Calculated properties

Zn7P (Fm-3m) | DFT-HSE06 | calculated E_g: 0.00 eV
MgCs2Cl4 (I4/mmm) | DFT-HSE06 | calculated E_g: 6.19 eV
ordered In2Se2.5S0.5 (Pm) | DFT-PBEsol | calculated E_g: 0.68 eV
Ca3NBi (P6_3/mmc), cell parameters taken from Ca3NSb | r2SCAN50 | calculated E_g: 3.05 eV
ordered Cd0.25Zn0.75S (P-43m) | DD-r2SCANH | calculated E_g: 3.48 eV [measured: Cd0.25Zn0.75S (alloy, P63mc): band gap = 3.2 eV (film, optical absorption)]
MgSrSi3 (I-4m2), cell parameters taken from SrMgAl3 | AM05+SOC | calculated E_g: 0.00 eV
Al2BP3 (I-4m2), [110]–[001] shear strain: +2.25% | DFT-HSE06 | calculated E_g: 1.67 eV
CdBeRb2As2 (P-4m2) | PBEsol+SOC | calculated E_g: 0.29 eV
SnCdSiO5 (C2/c), -2.4% [001] uniaxial strain, lateral dimensions fixed | DFT-HSE06 | calculated E_g: 4.34 eV
PdTeO3 (P21/m), -0.5% biaxial strain in the (001) plane | DFT-HSE06 | calculated E_g: 1.99 eV
ordered Mg0.5Zn0.5Te (R3m) | PBEsol+D3 | calculated E_g: 1.26 eV
PdO2F (C2221) | vdW-DF-C09 | calculated E_g: 0.00 eV
CdZnGa4O8 (R3m), on the lattice of CdZnIn4O8 | DFT-HSE06 | calculated E_g: 1.83 eV
Rb3CdH5 (I4/mcm) | DFT-HSE06 | calculated E_g: 4.16 eV
AlInLi2SeS3 (P1), +0.8% isotropic strain within the (001) plane | optB86b-vdW | calculated E_g: 2.67 eV
ScBiAl2O6 (R3) | DFT (LDA) | calculated E_g: 2.92 eV
AuSr2Sb (Amm2) | DFT-HSE06 (remark: doubtful: the gap is so narrow that the bands may be crossed or inverted) | calculated E_g: 0.14 eV
RhAuO2 (R-3m), cell parameters taken from AuCoO2 | DFT-HSE06 | calculated E_g: 1.67 eV
Rb2LiYI6 (Fm-3m), on the lattice of Cs2LiYI6 | DFT-HSE06 | calculated E_g: 4.06 eV
NiAs-type BaO | DFT-HSE06 | calculated E_g: 3.83 eV [measured: BaO (rocksalt, Fm-3m): band gap = 4.0 eV]
CV2 (P-3m1), +3% [0001] uniaxial strain, lateral dimensions fixed | HSE12 | calculated E_g: 0.00 eV [measured: unstrained VC0.5 (alloy, orthorhombic, Pbcn): band gap = 0 eV (a metal, no gap)]
MoMgS4 (P2/c) | DFT-HSE06 | calculated E_g: 0.00 eV
Sr2ScSbO6 (I4/m), +0.8% biaxial strain in the (110) plane | DFT-r2SCAN | calculated E_g: 4.38 eV
SnBeSeTe (P63mc) | rVV10 | calculated E_g: 0.34 eV